Calculated properties

Q: What does r2SCAN give for Zr2PdPtCu2In2 (No. 115)?
A: The electric field gradient V_zz at Pt is -0.89 ×10²¹ V/m² and the quadrupole asymmetry parameter for platinum is 0.00.

Q: What does r2SCAN+rVV10 with HSE06 band edges give for the cobalt disilicide (111)–monolayer bismuth oxybromide interface (remark: this method failed a lab check: a barrier's change between two contacts, against spectra)?
A: The E_c − E_F at the interface is -0.057 eV.

Q: What does r2SCAN give for LaTiPt2Zn (No. 119)?
A: The Curie transition temperature is 15 K, the magnetic ordering temperature in the mean-field approximation is 26 K and the T_CW is 26 K.

Task: estimate the r2SCAN result for IrPd2Zn5 (I4/mmm).
Answer: electric field gradient V_zz at Ir -9.60 ×10²¹ V/m², quadrupole asymmetry parameter for iridium 0.00, Ir quadrupolar coupling magnitude 189 MHz and highest-frequency Ir NQR line 94.7 MHz

Task: estimate the r2SCAN result for MgAl6O10 (No. 8).
Answer: effective mass of the electron polaron 1.1 m0

Task: estimate the r2SCAN result for Ca(HSeO3)2·H2O (No. 2) (temp. 300 K).
Answer: phonon thermal conductivity parallel to c 2.2 W/(m K)

Task: estimate the r2SCAN result for CaIrO3 (Pnma).
Answer: net magnetic moment μ 0.20 Bohr magnetons per atom
As measured, CaIrO3 (Cmcm) has a saturation moment per atom of 0.008 μB (polycrystal, 5 K, SQUID magnetometry).

Task: estimate the r2SCAN result for Y2IrPd3Ge4 (No. 115).
Answer: electric field gradient V_zz at Ir -9.97 ×10²¹ V/m², quadrupole asymmetry parameter for iridium 0.00, Ir quadrupolar coupling magnitude 197 MHz and highest-frequency Ir NQR line 98.3 MHz

Task: estimate the r2SCAN with spin–orbit coupling result for MgMn3Fe3P4 (P-6m2).
Answer: m_L(Mn) with spins along the c direction 0.022 μB, m_L(Fe) with spins along the c direction 0.054 μB, μ_orb of Mn (spins ∥ [120]) 0.022 μB and μ_orb of Fe (spins ∥ [120]) 0.039 μB

Q: What does r2SCAN with spin–orbit coupling give for Fe2Pd6Sb (No. 69)?
A: The orbital magnetic moment of iron with spins along the b axis is 0.061 μB and the orbital magnetic moment of iron with spins along the a axis is 0.048 μB.

Q: What does r2SCAN+rVV10 give for the 197Au Mössbauer spectrum of Na2HgAuBr6 (No. 1)?
A: The nuclear quadrupole splitting of Au is 0.83 mm/s, the electric field gradient V_zz at Au is 7.84 ×10²¹ V/m² and the quadrupole asymmetry parameter for gold is 0.05.

Task: estimate the r2SCAN result for Zr6NbAu (I4/mmm).
Answer: electric field gradient V_zz at Au 1.86 ×10²¹ V/m² and quadrupole asymmetry parameter for gold 0.00

Task: estimate the r2SCAN with HSE06 band edges result for F(O) in V2WO8 (No. 8) (Wyckoff position 2a at (0.0, 0, 0.62), chemical potentials most favourable to the defect) (remark: further charges may be stable).
Answer: formation energy in the 0 charge state with the Fermi level at the valence band maximum 0.17 eV

Task: estimate the r2SCAN result for V3Co2Pt2 (No. 65).
Answer: μ_0M 0.023 T and spin polarization at the Fermi level 22 %

Q: What does r2SCAN give for Li2Hg2TeO6 (No. 12)?
A: The electric field gradient V_zz at Hg is -62.3 ×10²¹ V/m² and the quadrupole asymmetry parameter for mercury is 0.20.

Task: estimate the r2SCAN with HSE06 band edges result for Al(Ge) in CaGeO3 (No. 2) (Wyckoff 2i, x = 0.48, y = 0.44, z = 0.81, growth conditions giving the defect its lowest formation energy) (remark: further charges may be stable).
Answer: defect formation energy at mid-gap 1.47 eV